* Dion–Jacobson KCa$_{2}$Nb$_{3}$O$_{10}$ in P2$_{1}$/m, no. 11: HSE06 computed band gap 3.5 eV [lab value: optical gap 3.5 eV (at an unstated temperature)]
* RbCuPuTe$_{2}$Se in P2$_{1}$/m, no. 11: HSE06 computed band gap 0.0 eV
* Ba$_{2}$Ag$_{2}$NpS$_{5}$ in C2/m, no. 12: HSE06 computed band gap 1.6 eV
* Ba1 Bi1 Nb1 O6 in P-31c, trigonal: HSE06 computed band gap 2.9 eV
* C$_{12}$H$_{15}$N$_{3}$O in P$\bar{1}$, no. 2: HSE06 computed band gap 4.4 eV
* FrKAt$_{2}$ in R$\bar{3}$m, no. 166: r2SCAN+rVV10 computed band gap 3.3 eV
* (NH$_{4}$)$_{2}$Co(H$_{2}$P$_{2}$O$_{7}$)$_{2}$·2H$_{2}$O in P$\bar{1}$, no. 2: HSE06 computed band gap 5.1 eV
* CsIrTeO6 in Imma: r2SCAN computed band gap 0.2 eV
* (PCl4)(Cl3) in P-421m: HSE06 computed band gap 3.9 eV
* RbSiSe$_{3}$ in P$\bar{1}$, no. 2: r2SCAN+rVV10 computed band gap 1.8 eV
* Cs$_{3}$TbEr$_{2}$Se$_{6}$ in C2/m, no. 12: r2SCAN+rVV10 (remark: 4f levels left out) computed band gap 2.1 eV
* Pu3Br3Cl4 in I-43d: HSE06 computed band gap 0.0 eV
* KSc(SO4)2 in P-3m1: HSE06 computed band gap 6.1 eV
* Cs$_{3}$HgH$_{5}$ in I4/mcm, no. 140: HSE06 computed band gap 3.7 eV
* Rb$_{2}$Ce$_{2}$ZrSe$_{6}$ in C2/m, no. 12: HSE06 computed band gap 2.5 eV
* Tl$_{2}$AgSrCl$_{5}$ in Cmc2$_{1}$, no. 36: r2SCAN+rVV10 computed band gap 3.6 eV